Calculated properties

formula  space group  experiment  method  atomic volume [Å3/atom]
Na5NiO4  Pbca  volume 13.64 Å³/atom (diffraction)  r²SCAN+U  13.8
Ca1 Se2  Pa-3, No. 205  -  r2SCAN  28.4
Cd1 N1 Ti3  Pm-3m, No. 221  -  r2SCAN  14.5
As4 Si3  C2/m, No. 12  -  r2SCAN  25.8